formula; space group; system; functional; remark; result; lab value
Pb₆CdSTe₆; R3m; +0.5% biaxial strain in the (0001) plane; PET-MAD-S 1.6 (machine-learned potential); -; average volume per atom 32.9 Å³/atom; -
Sc₂HfPd; P4/mmm; -; GGA-PBEsol; -; lowest zone-centre optic mode frequency (negative when imaginary) 103.5 cm^-1; -
Mn₄Fe₄Co; I4/mmm; -; GGA-PBEsol; -; heat of formation 0.07 eV per atom; -
Y8P4TeSe3; Imm2; at 1 GPa; r²SCAN; -; near-Fermi-level density of states (DOS, window half-width ≈ 0.4 eV) 0.352 states/eV per atom; -
V₄C₂SnPb; P-6m2; -; r²SCAN; doubtful: the average over energy may be far from the value at the Fermi level itself, and can even change the other way; near-Fermi-level density of states (DOS, window half-width ≈ 0.2 eV) 0.597 states/eV per atom; -
CaPb₂Br₆; R-3m; -; r2SCAN+rVV10; -; heat of formation -1.65 eV per atom; -
WSe2; P-6m2; at 8 GPa; HSE06+D3; -; average electron effective mass 0.41 m_e; -
NbPt₃S₃Se₅; P3m1; +0.75% uniaxial strain along [0001]; r2SCAN+D3(BJ); -; "unit-cell parameter a 3.595 Å; cell length c 22.34 Å; density ρ 7.762 g cm⁻³; mean NN distance 2.479 Å; smallest first-neighbour distance of sulfur 2.409 Å; longest S bond length in the first coordination shell 2.410 Å"; -
C₁₄H₁₄N₄O₄; P-1; -; HISS; -; theoretical direct gap E_g,dir 3.961 eV; -
K₂FeO₂F₄; C2/m; -; DD-r2SCANH; -; theoretical electronic band gap 3.88 eV; -
Sc₂PbSb; Cmcm; -; OFR2; -; near-Fermi-level density of states (DOS, window half-width ≈ 0.2 eV) 0.402 states/eV per atom; -
Ca2Y2O4IBr; P4mm; -; r²SCAN; -; theoretical electronic band gap 3.29 eV; -
Zn₂Ga₂S₂Se₃; P-3m1; -; rev-vdW-DF2; -; bulk elastic modulus 42 GPa; -
MoZn₄Cd₂; I4/mmm; -; HSE06; without LO-TO splitting; highest phonon wavenumber at q = 0 (without LO–TO splitting) 223 cm^-1; -
NaTi2O4; Imm2; -; vdW-DF2; -; heat of formation -3.04 eV per atom; -
W₂Nb₂CN; P3m1; -; OFR2; -; near-Fermi-level density of states (DOS, window half-width ≈ 0.2 eV) 0.474 states/eV per atom; -
Hf₃Ni₄Zn₂; C2/m; -; vdW-DF2; doubtful: it includes the strain energy of another functional's geometry; heat of formation -0.37 eV per atom; -
Hf₁₅Ru; Pm-3m; -; PBEsol+DMFT; -; "max. long-lived d moment (PM state) 0.086 μ_B; largest instantaneous d-electron local moment 1.478 μ_B; effective mass enhancement 1.002"; -
ScIr₂Cd; Fm-3m; -; LDA (VWN); -; "near-Fermi-level density of states (DOS, window half-width ≈ 0.2 eV) 0.537 states/eV per atom; avg. Fermi velocity v_F 5.987 10⁵ m/s"; -
BaVI₄; P2/m; -; r2SCAN+D3(BJ); -; heat of formation -1.59 eV per atom; -
Pb₂NiO₃F; P4/nmm; -; PET-OMat-S (machine-learned potential); -; lowest zone-centre optic mode frequency (negative when imaginary) -97.22 cm^-1; -
Pd4NiAuIn6; I4/mmm; -; r²SCAN; -; "C33 150.3 GPa; C44 43.86 GPa; Poisson's ratio (Hill) 0.392; longitudinal wave velocity of the polycrystalline aggregate 3.864 km s⁻¹; aggregate shear-wave velocity V_S 1.630 km s⁻¹; Debye temperature from elastic constants 211.3 K"; -
CoIrPt₄Al₈; C2/m; -; PET-OMAD-S (machine-learned potential); -; average volume per atom 14.8 Å³/atom; -
trirutile Ta₂VO₆; -; +2% biaxial strain in the (100) plane; mBEEF; not the ground state; average volume per atom 11.7 Å³/atom; unstrained Ta2VO6 (P42/mnm): volume = 11.05 Å³/atom (diffraction)